{"formula": "La2FeCoSi2", "sg": "P-4m2", "case": "-2.25% biaxial strain in the (001) plane", "xc": "LAK", "remark": "doubtful: the average over energy may be far from the value at the Fermi level itself, and can even change the other way", "density of states N(E) averaged over approximately EF ± 0.2 eV [states/eV per atom]": 0.519}
{"formula": "FeCo2Ni", "sg": "P4/mmm", "xc": "r²SCAN", "density of states N(E) averaged over approximately EF ± 0.2 eV [states/eV per atom]": 1.049, "average Fermi velocity [10⁵ m/s]": 2.729, "electron spin polarization in an energy window around EF [%]": -77.56, "largest atomic spin magnetic moment [Bohr magnetons]": 2.801}
{"formula": "TaMoS4", "sg": "P-6m2", "case": "-3.6% biaxial strain in the (0001) plane, other dimensions held", "xc": "PBE+D3(BJ)", "density of states N(E) averaged over approximately EF ± 0.2 eV [states/eV per atom]": 0.387, "E_strain [meV/atom]": 44.35, "mean in-plane normal stress in the tension-positive convention [GPa]": -11.37}
{"formula": "Cu2In5", "sg": "I4/mmm", "case": "at 6 GPa", "xc": "PBE+D3(BJ)", "density of states N(E) averaged over approximately EF ± 0.2 eV [states/eV per atom]": 0.417}
{"formula": "Se2 Ti1", "case": "freestanding sheet, under an in-plane biaxial strain of +1.2%", "xc": "r²SCAN", "density of states N(E) averaged over approximately EF ± 0.2 eV [states/eV per atom]": 0.138, "E_strain [meV/atom]": 2.064, "mean in-plane 2D stress (positive = tensile) [N/m]": 1.012}
{"formula": "Pt1 Se4 W1", "sg": "#164", "xc": "LDA", "remark": "doubtful", "density of states N(E) averaged over approximately EF ± 0.2 eV [states/eV per atom]": 0.203}
{"formula": "MnFePt6", "sg": "P4/mmm", "xc": "PBE", "density of states N(E) averaged over approximately EF ± 0.2 eV [states/eV per atom]": 0.835, "electron spin polarization in an energy window around EF [%]": 1.63, "largest atomic spin magnetic moment [Bohr magnetons]": 3.821}
{"formula": "O6 Sr2 Ta1 Ti1", "sg": "#123", "case": "ε_biax = +1.5% in the (001) plane, all other strains zero", "xc": "PBEsol", "density of states N(E) averaged over approximately EF ± 0.2 eV [states/eV per atom]": 0.213, "E_strain [meV/atom]": 7.520, "mean in-plane normal stress in the tension-positive convention [GPa]": 6.568}
{"formula": "C1 Ti1", "sg": "#194", "xc": "PBEsol", "density of states N(E) averaged over approximately EF ± 0.2 eV [states/eV per atom]": 0.134}
{"formula": "As2 Cr1 Ru1", "sg": "#26", "xc": "WC", "density of states N(E) averaged over approximately EF ± 0.2 eV [states/eV per atom]": 0.720, "electron spin polarization in an energy window around EF [%]": 5.26, "largest atomic spin magnetic moment [Bohr magnetons]": 1.986}
{"formula": "MnNiP", "sg": "P-62m", "case": "-1.5% biaxial strain in the (0001) plane", "xc": "RPBE", "density of states N(E) averaged over approximately EF ± 0.2 eV [states/eV per atom]": 0.526, "electron spin polarization in an energy window around EF [%]": -58.61, "largest atomic spin magnetic moment [Bohr magnetons]": 2.219}
{"formula": "Au1 In1 Se1 Te1", "sg": "#160", "case": "lattice fixed to that of AuBiTeSe", "xc": "PBEsol", "density of states N(E) averaged over approximately EF ± 0.2 eV [states/eV per atom]": 0.620, "average Fermi velocity [10⁵ m/s]": 6.304}
{"formula": "Br1 K1 P1 Ti1", "sg": "#160", "xc": "r²SCAN", "density of states N(E) averaged over approximately EF ± 0.2 eV [states/eV per atom]": 0.318, "average Fermi velocity [10⁵ m/s]": 1.022, "electron spin polarization in an energy window around EF [%]": 99.93, "largest atomic spin magnetic moment [Bohr magnetons]": 0.750}
{"formula": "Cu1 Pt2", "sg": "#140", "xc": "PBE", "density of states N(E) averaged over approximately EF ± 0.2 eV [states/eV per atom]": 1.063}
{"formula": "As2 Au1 Co1", "sg": "#164", "case": "(101̄0) biaxial strain, ε = +3%", "xc": "WC", "density of states N(E) averaged over approximately EF ± 0.2 eV [states/eV per atom]": 0.724, "average Fermi velocity [10⁵ m/s]": 3.812, "E_strain [meV/atom]": 13.51, "mean in-plane normal stress in the tension-positive convention [GPa]": 4.412}
{"formula": "Cl1 Fe2 P1", "case": "freestanding sheet, -0.5% uniaxial strain along the shortest lattice vector", "xc": "PBE", "density of states N(E) averaged over approximately EF ± 0.2 eV [states/eV per atom]": 0.566, "electron spin polarization in an energy window around EF [%]": -4.39, "largest atomic spin magnetic moment [Bohr magnetons]": 2.562, "E_strain [meV/atom]": 0.009, "uniaxial stress (tension positive) [N/m]": -0.001}
{"formula": "Co1 Cu1 Nb2 Sn2", "sg": "#156", "case": "uniaxial strain ∥ [11̄00]: +4.5%, transverse dimensions constant", "xc": "PBEsol", "density of states N(E) averaged over approximately EF ± 0.2 eV [states/eV per atom]": 0.849, "E_strain [meV/atom]": 22.42, "uniaxial stress (+ tensile, − compressive) [GPa]": 9.172}
{"formula": "ZnB4Sn", "sg": "Pmmm", "case": "at 16 GPa", "xc": "r²SCAN", "density of states N(E) averaged over approximately EF ± 0.2 eV [states/eV per atom]": 0.151}
{"formula": "NbWO4", "sg": "Cmmm", "case": "-0.8% biaxial strain in the (001) plane", "xc": "AM05", "remark": "doubtful: the average over energy may be far from the value at the Fermi level itself, and can even change the other way", "density of states N(E) averaged over approximately EF ± 0.2 eV [states/eV per atom]": 0.477}
{"formula": "LiPdGa2", "sg": "Fm-3m", "xc": "PBEsol", "density of states N(E) averaged over approximately EF ± 0.2 eV [states/eV per atom]": 0.229, "average Fermi velocity [10⁵ m/s]": 10.56}
{"formula": "ordered Hf₀.₅Ti₀.₅Se₂", "sg": "#12", "case": "(001) biaxial strain, ε = -2.25%", "xc": "LDA", "density of states N(E) averaged over approximately EF ± 0.2 eV [states/eV per atom]": 0.218}
{"formula": "phi-AgIn2", "sg": "I4/mcm", "case": "+2.4% biaxial strain in the (100) plane", "xc": "PBEsol", "density of states N(E) averaged over approximately EF ± 0.2 eV [states/eV per atom]": 0.381, "mean in-plane normal stress in the tension-positive convention [GPa]": 2.124}
{"formula": "Mo1 Re1 Se4", "sg": "#187", "xc": "r²SCAN+rVV10", "density of states N(E) averaged over approximately EF ± 0.2 eV [states/eV per atom]": 0.602}
{"formula": "As1 Rb1 Se2 Sr3", "sg": "#123", "case": "(001) biaxial strain, ε = -3%", "xc": "revPBE", "density of states N(E) averaged over approximately EF ± 0.2 eV [states/eV per atom]": 0.206}
{"formula": "Co1 Cu1 Nb6", "sg": "#200", "case": "uniaxial strain ∥ [001]: +1.6%, transverse dimensions constant", "xc": "PBEsol", "density of states N(E) averaged over approximately EF ± 0.2 eV [states/eV per atom]": 0.962, "E_strain [meV/atom]": 4.386, "uniaxial stress (+ tensile, − compressive) [GPa]": 5.717}
{"formula": "Al2 La1 Ni1", "sg": "#65", "case": "(001) biaxial strain, ε = +0.75%", "xc": "PBEsol", "density of states N(E) averaged over approximately EF ± 0.2 eV [states/eV per atom]": 0.793, "E_strain [meV/atom]": 1.250, "mean in-plane normal stress in the tension-positive convention [GPa]": 1.278}
{"formula": "Co2 Cu1 Ru1", "sg": "#8", "case": "(100) biaxial strain, ε = +1.5%", "xc": "PBE", "remark": "doubtful", "density of states N(E) averaged over approximately EF ± 0.2 eV [states/eV per atom]": 1.184, "mean in-plane normal stress in the tension-positive convention [GPa]": 6.090}
{"formula": "nickeline (NiAs)", "sg": "P63/mmc", "xc": "r²SCAN", "density of states N(E) averaged over approximately EF ± 0.2 eV [states/eV per atom]": 0.481}
{"formula": "Mo3 Ta1 W3", "sg": "#8", "case": "(001) biaxial strain, ε = -0.5%", "xc": "PBE", "density of states N(E) averaged over approximately EF ± 0.2 eV [states/eV per atom]": 0.454, "E_strain [meV/atom]": 1.319, "mean in-plane normal stress in the tension-positive convention [GPa]": -2.279}
{"formula": "CrNi3Tl2Se4", "sg": "P-4m2", "xc": "LDA", "density of states N(E) averaged over approximately EF ± 0.2 eV [states/eV per atom]": 0.955, "electron spin polarization in an energy window around EF [%]": 37.40, "largest atomic spin magnetic moment [Bohr magnetons]": 2.821}
{"formula": "TaMoCSi", "sg": "R3m", "case": "+1.6% biaxial strain in the (0001) plane, other dimensions held", "xc": "MS2", "density of states N(E) averaged over approximately EF ± 0.2 eV [states/eV per atom]": 0.782, "average Fermi velocity [10⁵ m/s]": 3.732}
{"formula": "Ru", "sg": "#225", "xc": "PBEsol", "density of states N(E) averaged over approximately EF ± 0.2 eV [states/eV per atom]": 1.054, "average Fermi velocity [10⁵ m/s]": 6.933, "shear modulus (VRH average) [GPa]": 200.7, "Hill-averaged Young's modulus [GPa]": 502.8, "elastic stiffness constant C11 [GPa]": 516.4, "elastic stiffness constant C12 [GPa]": 250.5, "lab value": "Ru (P63/mmc): shear modulus = 191.1 GPa (single crystal, Hill average of measured single-crystal constants), Young's modulus = 431.49 GPa (polycrystal, 298 K)"}